| Compound | Space group | System | Functional | Calculated lowest direct bandgap [eV] | expt. |
|---|---|---|---|---|---|
| monoclinic ordered Hf0.25Zr0.75O2 | P2/m, #10 | - | DFT-PBEsol | 3.656 | - |
| trigonal TiSi2C3 | P3m1, #156 | -3% strain along the [0001] axis, no transverse cell relaxation | B3PW91 | 2.547 | - |
| triclinic ordered Mo0.75W0.25O3 | P1, #1 | - | hybrid DFT (HSE06) | 2.845 | - |
| chalcopyrite BeGeN2 | - | - | DD-RSH-CAM+SOC | 5.294 | BeGeN2 (Pmc21): band gap 4.9 eV (powder, diffuse reflectance) |